Crystal & Symmetry & System & Theory & Remark & Atomic volume [Å³/atom] & observed \\
\hline
Ga$_5$AlAs$_6$ & P-4m2 & at 6 GPa & AM05 & - & 21.6 & - \\
cubic potassium metaniobate & - & -2% biaxial strain in the (001) plane & MACE-MPA-0 (machine-learned potential) & - & 12.9 & unstrained KNbO3 (P4mm): volume = 12.98 Å³/atom (diffraction) \\
cubic perovskite cesium cadmium tribromide & - & - & SCAN & - & 33.7 & volume = 30.28 Å³/atom (diffraction) \\
LaLuO3 & P3m1 & - & MACE-MPA-0+D3(BJ) (machine-learned potential) & - & 14.3 & - \\
Mg2SSe & P-4m2 & - & PW91 & - & 24.9 & - \\
zinc telluride & - & -1% biaxial strain in the (110) plane & DFT-PBE & - & 29.1 & unstrained ZnTe (F-43m): volume = 28.22 Å³/atom (diffraction) \\
ordered Sr$_{0.5}$Ca$_{0.5}$CuO$_2$ & I4/mmm & -1% biaxial strain in the (001) plane & PW91 & - & 12.7 & - \\
SnSi$_5$C$_6$ & P3m1 & - & DFT-PBE & - & 11.6 & - \\
cubic perovskite strontium tin oxide & - & - & PET-OMat-S (machine-learned potential) & - & 13.9 & SrSnO3 (Pnma): volume = 13.13 Å³/atom (diffraction) \\
Ga3N2As & P3m1 & - & WC & - & 15.0 & - \\
MgZn2O3 & Cmc21 & +1.5% biaxial strain in the (001) plane & DFT-PBEsol & - & 12.0 & - \\
WTiS2Se2 & P3m1 & - & GFN1-xTB (tight binding) & doubtful: it relaxed to a cell whose proportions differ from the given one's by over 8% & 17.4 & - \\
V$_4$CN$_3$ & Cmmm & - & MACE-MPA-0 (machine-learned potential) & - & 8.7 & - \\
In2GeSnO7 & Cm & - & DFT-PBE & - & 14.3 & - \\
GaAl$_2$B$_3$N$_6$ & P3m1 & - & DFT-PBEsol & - & 8.3 & - \\
nickel tungsten oxide & Cmmm & spins alternating (010) planes & rev-vdW-DF2 & - & 10.6 & NiWO4 (P2/c): volume = 10.65 Å³/atom (diffraction) \\
elemental rhodium & - & - & DFT-PBEsol & - & 13.5 & volume = 13.75 Å³/atom (diffraction) \\
Pt$_5$InP & P4/mmm & -1% biaxial strain in the (110) plane & DFT-PBE & - & 15.9 & - \\
ReMnAl2Si2 & P-4m2 & - & PET-OMat-S (machine-learned potential) & not the ground state & 15.2 & - \\
CdZrCSe & P3m1 & - & vdW-DF & - & 24.5 & - \\
LiGaO2 & P63/mmc & - & DFT-PBE & - & 11.1 & LiGaO2 (Pna21): volume = 10.75 Å³/atom (diffraction) \\
ordered RuGe$_{0.25}$Si$_{0.75}$ & R3 & - & DFT (r2SCAN) & - & 13.3 & - \\
CuInGeSe4 & I-4 & +1% biaxial strain in the (001) plane & AM05 & - & 25.7 & - \\
YScN$_2$ & P4/mmm & - & LAK & - & 13.5 & - \\
CoGe2 & Cmce & +0.5% uniaxial strain along [010] & DFT-PBEsol & - & 14.1 & - \\
RbYMo2O6 & P4/mmm & - & DFT-PBE & - & 12.6 & - \\
In6GaAlN8 & Pm & -1% biaxial strain in the (001) plane & DFT-PBE & - & 14.6 & - \\
ordered Ta$_{0.5}$Nb$_{0.5}$ & P4/nmm & P4/nmm order with 50% unlike pairs & PET-OMat-S (machine-learned potential) & - & 18.3 & - \\
Ag5CuSn2 & Pm & - & DFT-PBEsol & - & 17.5 & - \\
tin(IV) oxide & Pbca & - & DFT (r2SCAN) & - & 12.6 & SnO2 (P42/mnm): volume = 11.92 Å³/atom (diffraction) \\
C15 Laves phase BaPd2 & Fd-3m & - & DFT (r2SCAN) & - & 21.5 & - \\
lanthanum yttriate & P-3m1 & - & PET-OMat-S (machine-learned potential) & - & 15.2 & - \\